When NdGaO3 (Pnma) is measured, the smallest direct gap is 6.29 eV (generalized ellipsometry) and the band gap is 3.8 eV (single crystal). At the HSE06 hybrid DFT level, NdGaO3 (R-3c) (remark: 4f levels left out) shows a calculated least direct gap of 5.78 eV and a calculated band gap with spin-orbit coupling of 5.71 eV.
At the HSE06 hybrid DFT level, MoGa6Al7Sb6As7N (R3, no. 146) shows a calculated least direct gap of 0.79 eV.
According to HSE06 hybrid DFT, PbTiSiO5 (C2/c) has a calculated least direct gap of 3.31 eV, a calculated band gap with spin-orbit coupling of 3.22 eV, a density of 6.08 g/cm³ and an energy above competing phases of 34 meV/atom.
According to r2SCAN+rVV10, BaMgTe2 (Fdd2, no. 43) has a calculated least direct gap of 2.49 eV.
At the HSE06 hybrid DFT level, Be2SnSiAs4 (I-4) shows a calculated least direct gap of 1.67 eV and a calculated band gap with spin-orbit coupling of 1.19 eV.
According to HSE06 hybrid DFT, Mo3OS5 (Cm, no. 8) has a calculated least direct gap of 1.49 eV and a calculated band gap with spin-orbit coupling of 1.47 eV.
At the r2SCAN meta-GGA level, ZnTa2N4 (Fd-3m) shows a calculated least direct gap of 0.56 eV.
At the HSEsol level, Cu3PSe3S (Cm, no. 8) shows a calculated least direct gap of 1.51 eV, a calculated band gap with spin-orbit coupling of 1.37 eV, a density of 5.31 g/cm³ and an energy above competing phases of 15 meV/atom.
At the HSE06 hybrid DFT level, PbAl2O4 (Cm, no. 8) shows a calculated least direct gap of 4.78 eV.
According to HSE06 hybrid DFT, CsNd2CuSe3S (Cmcm) (remark: 4f levels left out) has a calculated least direct gap of 1.64 eV and a calculated band gap with spin-orbit coupling of 1.54 eV.
At the HSE06 hybrid DFT level, B2O3 (R-3, no. 148) shows a calculated least direct gap of 6.67 eV.
At the HSE06 hybrid DFT level, CaAg2TiO4 (C2/c, no. 15) shows a calculated least direct gap of 3.31 eV, a calculated band gap with spin-orbit coupling of 3.09 eV, a density of 5.42 g/cm³ and an energy above competing phases of 27 meV/atom.
In the lab, Ca3N2 (α, anti-bixbyite, Ia-3) shows a band gap of 1.55 eV. At the HSE06 hybrid DFT level, Ca3N2 (C2/m, no. 12) shows a calculated least direct gap of 2.13 eV.
According to r2SCAN+rVV10, CdAl2Te4 (Pc, no. 7) has a calculated least direct gap of 2.20 eV.
At the HSE06 hybrid DFT level, Sr2(AsO4)Cl (Cmce) shows a calculated least direct gap of 6.11 eV.
At the HSE06 hybrid DFT level, Li3Ag14IBr18 (Cm, no. 8) shows a calculated least direct gap of 1.96 eV.
According to HSE06 hybrid DFT, calcium-ferrite-type CaGa2O4 (Pnma) has a calculated least direct gap of 5.18 eV and a calculated band gap with spin-orbit coupling of 5.08 eV.
According to r2SCAN+rVV10, Pb2(BF4)F3 (P-1, no. 2) has a calculated least direct gap of 5.19 eV.
According to HSE06 hybrid DFT, Cs2ScCuP2 (P-4m2, no. 115) has a calculated least direct gap of 1.76 eV and a calculated band gap with spin-orbit coupling of 1.75 eV.
Measurements on Zn4B6O13 (I-43m) find a band gap of 5.82 eV (powder, absorption spectroscopy). According to HSE06 hybrid DFT, Zn4B6O13 (I-43m, no. 217) has a calculated least direct gap of 5.66 eV.
At the HSE06 hybrid DFT level, AlSi2As (I-42d) shows a calculated least direct gap of 1.25 eV and a calculated band gap with spin-orbit coupling of 1.01 eV.
According to HSE06 hybrid DFT, Th3Ni3Sb4 (R3m) has a calculated least direct gap of 0.70 eV and a calculated band gap with spin-orbit coupling of 0.12 eV.
According to HSE06 hybrid DFT, LiZn2GaO4 (Pmn21, no. 31) has a calculated least direct gap of 3.73 eV and a calculated band gap with spin-orbit coupling of 3.73 eV.
According to HSE06 hybrid DFT, ordered BaGe0.5Si1.5 (Pnma, no. 62) has a calculated least direct gap of 1.38 eV and a calculated band gap with spin-orbit coupling of 1.24 eV.
According to HSE06 hybrid DFT, NaY11Zr3TcO24 (P1, no. 1) has a calculated least direct gap of 2.36 eV.
According to HSE06 hybrid DFT, GdBO3 (Pnma, no. 62) has a calculated least direct gap of 6.51 eV.
At the HSE06 hybrid DFT level, C3H10PO3N (P21) shows a calculated least direct gap of 7.47 eV.
At the HSE06 hybrid DFT level, BaSrCaMoO6 (F-43m, no. 216) shows a calculated least direct gap of 3.50 eV.
At the HSE06 hybrid DFT level, La5Al3Ti3O18 (P-1, no. 2) shows a calculated least direct gap of 4.17 eV and an energy above competing phases of 20 meV/atom.
Experiment gives AgNbO3 (Pbcm) a band gap of 2.8 eV (polycrystal, UV-vis absorption). Experiment gives AgNbO3 (phase not stated) a band gap of 2.7 eV. At the HSE06 hybrid DFT level, AgNbO3 (R-3) shows a calculated least direct gap of 3.99 eV and a calculated band gap with spin-orbit coupling of 3.82 eV.
At the HSE06+D3 level, TiIBr (R3m, no. 160) shows a calculated least direct gap of 2.53 eV, a calculated band gap with spin-orbit coupling of 2.23 eV, a density of 4.94 g/cm³ and an energy above competing phases of 19 meV/atom.
Measurements on RbGeBr3 (perovskite) find a band gap of 2.74 eV. According to HSE06+D3, RbGeBr3 (R3c, no. 161) has a calculated least direct gap of 1.54 eV, a calculated band gap with spin-orbit coupling of 1.41 eV, a density of 4.03 g/cm³ and an energy above competing phases of 13 meV/atom.